First-principles data

* GaAl$_4$Sb$_5$ [Imm2], (0 1 0) slab, d$_{slab}$ = 10.9 Å: LDA electron affinity (EA) 4.41 eV
* TiMoSi2 [Pmn21], (100) surface, 7.9 Å film: PBEsol work function φ 4.37 eV
* B1 silver(I) chloride: PET-OMat-S (machine-learned potential) average volume per atom 22.0 Å3/atom [measured: volume = 21.33 Å³/atom (diffraction)]
* Pt3Se4Te2 [P3m1], Fe substituting for Pt (site 3 of 3), 1 in 12: PET-OMat-S (machine-learned potential) (remark: doubtful: it includes the strain energy of another functional's geometry) substitution energy E$_{sub}$ 0.64 eV
* La$_2$YNbO$_7$ [Ama2]: LDA (remark: doubtful: the cell and its end members may not have kept one structure) energy relative to the composition-weighted average of La$_3$NbO$_7$ and Y$_3$NbO$_7$ in their Cmcm forms -14.52 meV/atom
* Hf$_4$AgZnAl$_2$Ga$_4$ [P$\bar{1}$]: PET-OMAD-S (machine-learned potential) Voigt–Reuss–Hill shear modulus 75.02 GPa, isotropic Young's modulus in the Voigt–Reuss–Hill (VRH) scheme 186.0 GPa, frequency of the highest optical mode at Γ in the computed cell 392.8 cm⁻¹, energy relative to the composition-weighted average of Hf$_4$AgZnAl$_6$ and Hf$_4$AgZnGa$_6$ in their C2/m forms -10.72 meV/atom
* WFe2Al [Fm-3m]: vdW-DF (remark: not the ground state) magnetic moment 0.22 μB per atom
* Sc$_3$InN$_4$ [P4/mmm], (1 1 0) slab, d$_{slab}$ = 11.4 Å: PET-OMAD-S (machine-learned potential) specific surface energy 1.17 J m⁻²
* Zr$_2$GaBi [Amm2], (0 1 0) slab, d$_{slab}$ = 7.8 Å: PBEsol average nearest-neighbour interatomic distance 2.810 angstrom, extent of the slab's atomic coordinates along the surface normal 7.096 angstrom, minimum distance between any two atoms 2.729 angstrom
* Sn$_3$GeSe$_4$ [Cm], free-standing 2D crystal, 1 ML: rev-vdW-DF2 (remark: doubtful) ionization potential 4.16 eV
* Hg$_2$ZnTe$_3$ [Imm2], (0 1 0) slab, d$_{slab}$ = 20.0 Å: LDA electron affinity (EA) 4.67 eV
* Mg$_6$SiGe$_2$ [Immm]: TPSS average volume per atom 21.8 Å3/atom